DFT results

| Compound | Symmetry | Case | Method | Remark | Result | experiment |
|---|---|---|---|---|---|---|
| orthorhombic PtNiCoCr | Pmmm, No. 47 | - | HSE06 | doubtful | isotropic shear modulus μ (Hill approximation) 48.73 GPa; Hill-averaged Young's modulus 130.6 GPa; Poisson's ratio ν_H in the Hill approximation 0.340; polycrystalline longitudinal sound velocity 4.297 km s⁻¹; S-wave velocity of the polycrystalline material 2.117 km s⁻¹; elastic-constant Debye temperature T_D 294.1 K | - |
| tetragonal PtRhTiMg | P-42m, No. 111 | - | r²SCAN | doubtful | electronic density of states near the Fermi level (within about 0.4 eV) 0.616 states/eV per atom | - |
| tetragonal ZnFeLa2C | P4/mmm, No. 123 | - | r²SCAN | - | electronic density of states near the Fermi level (within about 0.4 eV) 0.605 states/eV per atom | - |
| orthorhombic Ni4GdSi | Cmmm, No. 65 | - | PBEsol+SOC | - | net magnetization 1.17 μB per atom | saturation moment per atom 1.2 μB (powder, 5 K, magnetisation in 50 kOe) |
| Au7Cu2 | P-62m | - | r²SCAN | - | lattice parameter along the a axis 7.751 Å; unit cell dimension c 2.842 Å; mass density 16.91 g/cm³; mean nearest-neighbor separation 2.731 Å; smallest interatomic separation 2.654 Å | - |
| monoclinic Zn2HgTe3 | Cm, No. 8 | Bi_Te (site 1 of 6), sublattice concentration 1/18 | r²SCAN+SOC | - | calculated widest band gap in the vicinity of the Fermi level 0.386 eV; calculated occupied-unoccupied gap 0.000 eV | - |
| cubic PtNi3Ti4Ge4 | P-43m, No. 215 | - | HSE06 | - | E_f -0.82 eV atom⁻¹ | - |
| monoclinic Sn5SrTe6 | C2/m, No. 12 | Al_Sn (site 3 of 3), sublattice concentration 1/15 | HSE06 | doubtful: it includes the strain energy of another functional's geometry | substitutional energy 0.59 eV | - |
| tetragonal SnNbTa | I4mm, No. 107 | neutral V_Nb, 27-atom host supercell, chemical potentials taken from the elemental phases | SevenNet-l3i5 (machine-learned potential) | - | ΔE_f 1.23 eV | - |
| (110)-oriented post-perovskite SnCaO3 surface | - | 9.0 Å slab | LDA | - | EA 4.52 eV | - |
| tetragonal Ni2FeS4 | I41/amd, No. 141 | - | r²SCAN | - | electronic density of states near the Fermi level (within about 0.4 eV) 0.552 states/eV per atom | - |
| monoclinic Sc4PSe2S | P2/m, No. 10 | neutral Se_P, supercell size: 32 atoms | PBEsol | - | electronic density of states near the Fermi level (within about 0.4 eV) 0.461 states/eV per atom | - |
| cabriite (SnCuPd2) | - | - | HSE12s | - | electronic density of states near the Fermi level (within about 0.4 eV) 0.376 states/eV per atom | - |
| trigonal Sc3Si5 | P31m, No. 157 | - | r²SCAN+D3(BJ) | doubtful: the average over energy may be far from the value at the Fermi level itself, and can even change the other way | electronic density of states near the Fermi level (within about 0.4 eV) 0.333 states/eV per atom | - |
| Mg2Ga5 | I4/mmm | - | r²SCAN | - | electronic density of states near the Fermi level (within about 0.4 eV) 0.230 states/eV per atom | - |
| monoclinic Al15Ag2NiTi3 | Cm, No. 8 | - | HSEsol | - | volume per atom 15.8 Å³/atom | - |
| hexagonal AlZr6As2 | P-62m, No. 189 | - | PET-OMat-S (machine-learned potential) | - | volume per atom 20.4 Å³/atom | - |
| tetragonal Ag3LiI4 | I-42m, No. 121 | neutral V_Ag (site 1 of 2), 32-atom host supercell, chemical potentials taken from the elemental phases | HSE06 | doubtful: it includes the strain energy of another functional's geometry | ΔE_f 1.72 eV | - |
| TaRuCu2 | I4/mmm | Ni substituting for Ru, 1 in 9 | r²SCAN+rVV10 | - | electronic density of states near the Fermi level (within about 0.4 eV) 0.360 states/eV per atom | - |
| trigonal Th2N2Se | P-3m1, No. 164 | - | HSE06 | - | calculated widest band gap in the vicinity of the Fermi level 2.386 eV; calculated occupied-unoccupied gap 2.386 eV | - |
| monoclinic Pb4SSe3 | P21/m, No. 11 | neutral V_S, 32-atom host supercell, chemical potentials taken from the elemental phases | LDA | doubtful: it includes the strain energy of another functional's geometry | ΔE_f 2.40 eV | - |
| orthorhombic H2HgNCl | Pmma, No. 51 | neutral H_i, supercell size: 40 atoms | HSE06+D3(BJ) | - | calculated widest band gap in the vicinity of the Fermi level 1.760 eV; calculated occupied-unoccupied gap 1.018 eV; M_tot per cell 1 μB; largest on-site spin moment 0.320 μB | - |
| ScNi2Si | P63/mmc | neutral Si-on-Ni antisite, 32-atom cell | HSE06 | - | electronic density of states near the Fermi level (within about 0.4 eV) 0.285 states/eV per atom | - |
| (11-20)-oriented hexagonal SnTi4C2P surface | P-6m2, No. 187 | 4.7 Å slab | HSE06 | - | electronic density of states near the Fermi level (within about 0.2 eV) 0.401 states/eV per atom | - |
| rhombohedral AlZn2Ba | R-3m, No. 166 | - | HSE06 | - | calculated electronic band gap 0.00 eV | - |
| cubic Laves phase Cr2Nb | - | Zr_Cr, sublattice concentration 1/16 | PBEsol | - | substitutional energy 1.28 eV | - |
| Pt2SnTiSe8 | - | isolated sheet | r²SCAN | - | calculated widest band gap in the vicinity of the Fermi level 0.740 eV; calculated occupied-unoccupied gap 0.740 eV | - |
| (010)-oriented monoclinic PdBaO3 surface | C2/m, No. 12 | 8.4 Å slab | HSE06 | - | EA 3.44 eV | - |
| (11-20)-oriented hexagonal GaSrSi surface | P-6m2, No. 187 | 4.2 Å slab | PET-OMAD-S (machine-learned potential) | - | specific surface energy 0.86 J m⁻² | - |
| (10-10)-oriented hexagonal Al3In2PdY3 surface | P-62m, No. 189 | 6.2 Å slab | r²SCAN+SOC | - | calculated electronic band gap 0.00 eV | - |
| monoclinic Tl3Cs2Br5 | C2/m, No. 12 | Zn_Tl (6-fold site), sublattice concentration 1/9 | HSE06 | - | calculated widest band gap in the vicinity of the Fermi level 2.854 eV; calculated occupied-unoccupied gap 0.798 eV; M_tot per cell 1 μB; largest on-site spin moment 0.137 μB | - |
| monoclinic Zn4Mg2SeS4Te | Cm, No. 8 | - | HSE06 | doubtful: it includes the strain energy of another functional's geometry | ΔH_mix relative to Mg2Zn4Se5Te (Cm) and Mg2Zn4S5Te (Cm) -7.593 meV atom⁻¹ | - |